{"compound": "CaY2SnS6", "space_group": "P-6m2", "method": "PET-OMat-S (machine-learned potential)", "elastic stiffness coefficient c44 [GPa]": 26.95}
{"compound": "Hf3CN2", "space_group": "P21/m", "method": "r2SCAN meta-GGA", "unit-cell edge length a [angstrom]": 5.584, "cell parameter along the b axis [angstrom]": 3.221, "length of lattice vector c [angstrom]": 7.881, "mass per unit volume [g cm⁻³]": 13.48, "mean nearest-neighbour distance [angstrom]": 2.253, "lattice angle β of the conventional cell [°]": 90.03}
{"compound": "MgZnO2", "space_group": "No. 160", "system": "+1.2% equibiaxial strain in (0001)", "method": "r2SCAN meta-GGA", "static k value": 7.3}
{"compound": "SnSb7", "space_group": "No. 160", "system": "+1% axial strain in the [11-20] direction", "method": "SCAN", "mean atomic volume [A^3/atom]": 29.4}
{"compound": "rock-salt ZrC", "method": "revPBE", "mean atomic volume [A^3/atom]": 13.2, "experiment": "volume = 12.98 Å³/atom (298 K, diffraction)"}
{"compound": "SiMoN2Cl4", "space_group": "Amm2", "method": "GGA-PBE", "theoretical E_g^dir [eV]": 1.858}
{"compound": "CoZr3Ni2Si3", "space_group": "No. 156", "method": "GGA-PBE", "theoretical VBM–CBM gap [eV]": 0.00}
{"compound": "WMo3S2Se6", "space_group": "Cm", "system": "-4.5% biaxial strain in the (100) plane", "method": "PBE+D3(BJ)", "reciprocal of the direction-averaged inverse hole effective mass [m_e]": 0.773, "energy difference ΔE with respect to the unstrained lattice [meV atom⁻¹]": 63.27, "direction-averaged in-plane stress σ_ip (positive for tension) [GPa]": -12.66}